First-principles data

PET-OMAD-S (machine-learned potential) gives W3Ge2Si4 in Fmm2 a bulk modulus of 205 GPa.
HSE06@PBE gives In3Al5Sb8 in Pm a calculated widest gap near the Fermi level of 1.279 eV and a calculated gap between filled and empty levels of 1.279 eV.
LDA (VWN)+SOC gives an isolated sheet of 1T-TiSe2 (2-layer slab) a density of states within about 0.2 eV of the Fermi level of 0.312 states/eV per atom.
In the lab, SiC (phase not stated) shows a mean surface energy of 2.8 J/m² (ceramic). PET-MAD-S 1.6 (machine-learned potential) gives SiC (11-20) in P3m1 (4.6-Å-thick slab) a surface energy of 2.81 J/m2.
Experimentally, bulk BP (zinc blende, F-43m) has a band gap of 2.02 eV (single crystal, 298 K, indirect, photo-emf at Au contact). DFT (PBEsol) predicts that wurtzite BP (10-10) (16.5-Å-thick slab) has a calculated band gap of 0.35 eV.
Experiment gives GeSe (orthorhombic (GeS-type, Pnma)) an ionisation energy of 5.47 eV (photoemission). r2SCAN meta-GGA gives an isolated sheet of α-GeSe in Pnma (2-layer slab) an ionization energy of 4.69 eV.
PET-OMat-S (machine-learned potential) gives orthorhombic NiGe (010) (6.9-Å-thick slab) a surface energy of 1.36 J/m2.
DFT (PBE) gives a neutral vacant barium site (Va_Ba) in BaSrZrNbO6 in F-43m (periodic cell with 40 atoms) (remark: doubtful) a density of states within about 0.4 eV of the Fermi level of 0.155 states/eV per atom.